Computed values

Dion–Jacobson layered perovskite CsLaNb2O7, +2.25% strain along the [001] axis, no transverse cell relaxation by PBEsol -> theoretical smallest direct gap 1.870 eV
GaAl2N3 in P3m1, -0.5% biaxial strain in the (0001) plane by PBEsol -> theoretical band gap 2.92 eV; vs observed: GaAl2N3 (alloy, P63mc): band gap 4.87 eV (film, optical transmittance and reflectance)
InBBi2 in R3m, rhombohedral by PBE -> volume 28.0 Å³/atom
γ-MoC in P-6m2 by PBEsol -> lowest optical phonon at the zone centre (negative if imaginary) 546.3 cm⁻¹
IrPt2 in Immm, orthorhombic, +2% (001) biaxial strain by PET-OMAD-S (machine-learned potential) -> volume 15.0 Å³/atom
rock-salt AlP in Fm-3m by LAK -> energy of formation -0.26 eV/atom; vs observed: AlP (F-43m): formation enthalpy -166.5 kJ/mol (single crystal, 298 K)
SnSi3C2Ge2 in P3m1, -2% biaxial strain in the (0001) plane by LDA -> volume 16.0 Å³/atom
NaAg2Br2I in P3m1, trigonal by PBEsol -> lattice constant a 4.210 Å, lattice constant c 9.976 Å, density 5.699 g/cm³, mean distance to the nearest neighbour 2.888 Å, shortest distance from Na to its first shell of neighbours 2.928 Å, longest distance from Na to its first shell of neighbours 3.193 Å